Computed values

BrGe2P, atomically thin sheet, +2.4% uniaxial strain along a shortest lattice vector | PBE | cell length a 3.871 Å | lattice parameter b 4.576 Å | ⟨d_NN⟩ 2.506 Å | out-of-plane distance between the outermost atoms 8.598 Å | shortest P–neighbor distance in the first coordination shell 2.421 Å | d_max from P to its first coordination shell 2.488 Å
orthorhombic iron(II) selenate (Cmcm) | LDA (remark: not the ground state) | density of states within about 0.4 eV of the Fermi energy 0.473 states/eV per atom | spin polarization ratio near the Fermi energy -69.79 % | highest spin magnetic moment among all atomic sites 1.639 μB
tetragonal HfNb2O9Sr3 (P4/mmm) | LDA (remark: doubtful: it includes the strain energy of another functional's geometry) | ΔH_f -3.52 eV atom⁻¹
tetragonal zirconium germanate (P4/nbm) | GW (G0W0 from PBE) | calculated energy band gap 5.22 eV
B2 ruthenium aluminide, +0.8% uniaxial strain along [001] | PBEsol | volume per atom 13.2 Å3/atom [measured: unstrained RuAl (Pm-3m): volume = 13.39 Å³/atom (diffraction)]
rhombohedral GaLa2O6Sc (R-3) | MACE-MPA-0 (machine-learned potential) | ΔH_f -3.25 eV atom⁻¹
MgHfO3 (P4mm), on the lattice of MgTiO3 | PBEsol0 | calculated minimum direct band gap 4.831 eV
ZnCdSn4O6 (Cm) | PBE | volume per atom 18.1 Å3/atom
TlAuNP (R3m), at 3 GPa | r²SCAN | density of states at the Fermi energy 0.629 states/eV per atom | mean Fermi velocity ⟨v_F⟩ 5.339 10⁵ m/s
Co (Fm-3m), +0.75% uniaxial strain along [111] | PBE | volume per atom 10.9 Å3/atom [measured: unstrained Co (Fm-3m): volume = 11.17 Å³/atom (diffraction)]
Fe2PBr (P4mm), spins alternating (110) planes | PBE+D3(BJ) | volume per atom 17.5 Å3/atom
1T-titanium diselenide (P-3m1), at 1.5 GPa | optB88-vdW | density of states within about 0.2 eV of the Fermi energy 0.321 states/eV per atom | mean Fermi velocity ⟨v_F⟩ 3.490 10⁵ m/s
YScN2 (C2/m) | r²SCAN | calculated energy band gap 0.44 eV
trigonal C2SiTi (P3m1) | HSE03 | calculated minimum direct band gap 1.535 eV
TaNbC2 (P4/mmm) | PBE | ΔH_f -0.64 eV atom⁻¹
GaBP2 (P3m1) | PBEsol | VRH shear modulus G 73.35 GPa | polycrystalline Young's modulus (Hill) 180.1 GPa | elastic stiffness c11 199.1 GPa | elastic stiffness c12 63.92 GPa | elastic stiffness c13 42.10 GPa | elastic stiffness c33 307.9 GPa